mayenite electride (Ca6Al7O16): theory against experiment

Volume: measured: 14.79 Å³/atom (diffraction) | calculated: r²SCAN 14.88 Å³/atom; r2SCAN+rVV10 14.78 Å³/atom